{"formula": "In₃Al₂Sb₅", "sg": "R3m", "case": "(112̄0) slab, d_slab = 4.5 Å", "xc": "PBEsol", "conduction band minimum below the vacuum level [eV]": 3.78}
{"formula": "CsGaSe₂", "sg": "C2", "case": "neutral Cs vacancy, 32-site supercell", "xc": "r2SCAN", "mean outward relaxation of the nearest neighbours around the defect [Å]": 0.023, "greatest distance moved by any host atom [Å]": 0.681}
{"formula": "ZnMoO₄", "case": "B incorporated on the Zn sublattice in a sheet, 1-in-6 replacement", "xc": "HSE06", "remark": "doubtful: it includes the strain energy of another functional's geometry", "substitutional energy [eV]": -0.10}
{"formula": "Sb₂Se₂Te", "sg": "R3̄m", "case": "W incorporated on the Sb sublattice, 1-in-14 replacement", "xc": "HSE06", "calculated maximum gap around the Fermi energy [eV]": 0.453, "calculated electronic gap between occupied and empty levels [eV]": 0.453, "total spin magnetic moment of the cell [μ_B]": 3, "maximum local spin moment [μ_B]": 2.022}
{"formula": "Ti₂Cl₃I₃", "sg": "Amm2", "xc": "BEEF-vdW", "DOS within ~0.4 eV of EF [states/eV per atom]": 0.910, "spin polarisation near the Fermi level [%]": 10.82, "maximum local spin moment [μ_B]": 0.077}
{"formula": "CuGe₂P₃", "sg": "Imm2", "xc": "r2SCAN", "formation energy [eV per atom]": -0.14}
{"formula": "Ba2Mg2Au2Si3Ge", "sg": "C2", "xc": "LDA", "remark": "doubtful: it includes the strain energy of another functional's geometry", "formation energy [eV per atom]": -0.53}
{"formula": "Ti2NbGe2", "sg": "P4/mbm", "case": "(100) surface, 6.8 Å film", "xc": "PBEsol", "surface energy γ [J/m^2]": 2.51}
{"formula": "In₃GaAl₂Sb₆", "sg": "P2", "case": "neutral In vacancy (site 1 of 2), 24-site supercell", "xc": "TM", "calculated maximum gap around the Fermi energy [eV]": 0.323, "calculated electronic gap between occupied and empty levels [eV]": 0.000}
{"formula": "In₃GaPSb₃", "sg": "R3m", "case": "(112̄0) slab, d_slab = 6.6 Å", "xc": "HSE06", "calculated smallest valence-to-conduction band gap at the same k-point [eV]": 1.086}
{"formula": "Cs₂AgCuO₄", "sg": "Amm2", "case": "neutral Cu vacancy, 32-site supercell", "xc": "r2SCAN", "mean outward relaxation of the nearest neighbours around the defect [Å]": 0.173, "greatest distance moved by any host atom [Å]": 0.241}
{"formula": "Ta₃Sn", "sg": "Pm3̄n", "case": "Cd incorporated on the Sn sublattice, 12.5% Cd substitution", "xc": "SG4", "DOS within ~0.4 eV of EF [states/eV per atom]": 1.037}
{"formula": "YbCoIn₅", "sg": "P4/mmm", "xc": "r2SCAN", "a [Å]": 4.541, "c-axis lattice parameter [Å]": 7.434, "measured": "a = 4.559, c = 7.433 Å (diffraction)"}
{"formula": "Pd₉CuSn₂", "sg": "P4/mmm", "case": "Al incorporated on the Sn sublattice, 1-in-4 replacement", "xc": "r2SCAN", "a [Å]": 3.977, "c-axis lattice parameter [Å]": 11.51, "average bond length at the dopant site (12 nearest neighbors) [Å]": 2.766, "change in cell volume per atom [%]": -1.596}
{"formula": "SrCo2N2", "sg": "I4/mcm", "case": "(100) surface, 12.0 Å film", "xc": "PBEsol", "surface energy γ [J/m^2]": 2.22}
{"formula": "SrCa2Al", "sg": "P4mm", "case": "(110) surface, 10.9 Å film", "xc": "AM05", "work function [eV]": 1.76}
{"formula": "CsRb₄F₅", "sg": "C2/m", "case": "(0 1 0) slab, d_slab = 8.0 Å", "xc": "LDA", "conduction band minimum below the vacuum level [eV]": 0.55}
{"formula": "MgSc₃Au₂", "sg": "Pmc2₁", "case": "In incorporated on the Mg sublattice, 1-in-4 replacement", "xc": "PBEsol", "DOS within ~0.4 eV of EF [states/eV per atom]": 0.701}
{"formula": "Pd8Al15Co", "sg": "F-43m", "xc": "r2SCAN", "a [Å]": 11.79}
{"formula": "LiTlHgTe₂", "sg": "C2/m", "case": "(0 0 1) slab, d_slab = 9.1 Å", "xc": "HISS", "calculated smallest valence-to-conduction band gap at the same k-point [eV]": 2.275}
{"formula": "rutile NiF2", "sg": "P42/mnm", "case": "Cl substituting for F, 1 in 16", "xc": "BEEF-vdW", "total spin magnetic moment of the cell [μ_B]": 0.000, "maximum local spin moment [μ_B]": 1.647}
{"formula": "TaSi2", "sg": "P3112", "case": "Nb substituting for Si, 1 in 18", "xc": "r2SCAN+D3(BJ)", "DOS within ~0.4 eV of EF [states/eV per atom]": 0.314}
{"formula": "Ti₂GaN", "sg": "R3m", "case": "(112̄0) slab, d_slab = 7.4 Å", "xc": "BEEF-vdW", "remark": "doubtful: it includes the strain energy of another functional's geometry", "surface energy γ [J/m^2]": 2.15}
{"formula": "Ag₂MnSnS₄", "sg": "I4̄", "case": "Bi incorporated on the Sn sublattice, 1-in-4 replacement", "xc": "PBEsol", "remark": "doubtful", "substitutional energy [eV]": 1.08}